Simulation summary

revTPSS predicts that Mg<sub>4</sub>Cd<sub>2</sub>TeSe<sub>5</sub> (P1, triclinic) (remark: doubtful: it includes the strain energy of another functional's geometry) has a mixing enthalpy with respect to Cc Mg<sub>2</sub>CdTe<sub>3</sub> and Cc Mg<sub>2</sub>CdSe<sub>3</sub> of 9.612 meV atom⁻¹.

PBEsol predicts that InAlP<sub>2</sub> (Pmn2<sub>1</sub>, orthorhombic) has a calculated lowest direct bandgap of 1.456 eV. In the lab, Al0.5In0.5P (alloy, F-43m) shows a smallest direct gap of 2.69 eV (film, 5 K).

PBEsol gives PbCdSe<sub>2</sub> (R-3m, rhombohedral) a VRH shear modulus G of 24.68 GPa, a Young's modulus (Voigt–Reuss–Hill average) of 65.44 GPa, an elastic tensor component C<sub>11</sub> of 93.99 GPa, an elastic tensor component C<sub>12</sub> of 45.95 GPa and an elastic tensor component C<sub>13</sub> of 49.05 GPa.

HSE06 gives GaAl2N3 (Immm) (+0.75% biaxial strain in the (010) plane) a calculated lowest direct bandgap of 4.112 eV. In the lab, GaAl2N3 (alloy, P63mc) shows a band gap of 4.87 eV (film, optical transmittance and reflectance).

PBEsol predicts that WMo5 (C2/m) has a density of states N(E) averaged over approximately E<sub>F</sub> ± 0.2 eV of 0.583 states/eV per atom.

r²SCAN gives BaSeI (Immm, orthorhombic) (remark: without LO-TO splitting) a highest phonon wavenumber at q = 0 (without LO–TO splitting) of 279 cm⁻¹.

r²SCAN predicts that Al2HfO5 (C2/c) has a lowest optical phonon frequency at Γ (imaginary shown as negative) of 101.9 cm⁻¹, an average ε<sub>∞</sub> of 3.599 and a direction-averaged n(0) of 1.897.

r2SCAN+D3(BJ) gives 2H-tantalum disulfide (+3% uniaxial strain along [1-100]) a lowest optical phonon frequency at Γ (imaginary shown as negative) of 24.89 cm⁻¹.

PET-OMat-S (machine-learned potential) gives SrAgAl<sub>2</sub>Si (Imm2, orthorhombic) an average volume per atom of 21.0 A^3/atom.

HSE06 gives KLiTlTaSe4 (I222) a calculated lowest direct bandgap of 2.869 eV and a hole effective mass m<sub>h</sub>* harmonically averaged over directions of 1.012 m_e.

PET-MAD-S 1.6 (machine-learned potential) predicts that HgGaAsS (R3m, rhombohedral) has a VRH shear modulus G of 29.09 GPa, a Young's modulus (Voigt–Reuss–Hill average) of 74.98 GPa, an elastic tensor component C<sub>11</sub> of 95.22 GPa, an elastic tensor component C<sub>12</sub> of 35.19 GPa, an elastic tensor component C<sub>13</sub> of 36.58 GPa and an elastic tensor component C<sub>33</sub> of 131.6 GPa.

PBEsol predicts that Tl<sub>2</sub>MoO<sub>2</sub>S<sub>2</sub> (C2/c, monoclinic) (on the lattice of K2MoO2S2) (remark: without LO-TO splitting) has a highest phonon wavenumber at q = 0 (without LO–TO splitting) of 839 cm⁻¹.

HSE06+D3(BJ) predicts that ZnN<sub>6</sub> (P2<sub>1</sub>/c, monoclinic) (+1.5% biaxial strain in the (100) plane, other dimensions held) has a calculated lowest direct bandgap of 5.337 eV.

PET-OMAD-S (machine-learned potential) predicts that Ba2LaNbO6 (I4/m) (-0.8% uniaxial strain along [100]) has a lowest optical phonon frequency at Γ (imaginary shown as negative) of -72.58 cm⁻¹.

SevenNet-0 (machine-learned potential) gives LiSnP (R-3m, rhombohedral) an average volume per atom of 21.1 A^3/atom.

DD-r2SCANH gives MgCd<sub>2</sub>SeTe<sub>2</sub> (Cm, monoclinic) (at 4 GPa) a calculated lowest direct bandgap of 2.510 eV.

HSE06 gives In<sub>2</sub>GeF<sub>4</sub> (I4/mmm, tetragonal) a calculated band gap E<sub>g</sub> of 1.69 eV.

vdW-DF-cx predicts that Pd2InF8 (C2/m) has a density of states N(E) averaged over approximately E<sub>F</sub> ± 0.4 eV of 0.235 states/eV per atom.

HSE06 predicts that Fr4ZnAs2 (R-3m) (on the lattice of Fr4ZnP2) (remark: without LO-TO splitting) has a highest phonon wavenumber at q = 0 (without LO–TO splitting) of 327 cm⁻¹.

PBEsol gives BaCdAu<sub>2</sub>Ga (I-4m2, tetragonal) a density of states N(E) averaged over approximately E<sub>F</sub> ± 0.2 eV of 0.535 states/eV per atom, a VRH shear modulus G of 14.61 GPa, a Young's modulus (Voigt–Reuss–Hill average) of 40.84 GPa, an elastic tensor component C<sub>11</sub> of 82.93 GPa, an elastic tensor component C<sub>12</sub> of 52.04 GPa and an elastic tensor component C<sub>13</sub> of 61.10 GPa.

HISS predicts that φ-AgIn2 (I4/mcm) (at 1 GPa) has an average volume per atom of 22.1 A^3/atom. When AgIn2 (I4/mcm) at ambient pressure is measured, the volume is 22.17 Å³/atom (diffraction).

PBEsol predicts that Ag<sub>3</sub>TaTe<sub>4</sub> (P-43m, cubic) has an effective mass of electrons of 1.01 m_e.

r²SCAN gives Rb2AsPS4 (P1) a calculated band gap E<sub>g</sub> of 2.01 eV.

PET-OMat-S (machine-learned potential) gives Pb4Sn2SeSTe4 (Cm, no. 8) (remark: doubtful: this method may have relaxed the cell to another structure than the given one) a mixing enthalpy with respect to P3m1 Pb<sub>2</sub>SnSeTe<sub>2</sub> and P3m1 Pb<sub>2</sub>SnSTe<sub>2</sub> of 0.582 meV atom⁻¹.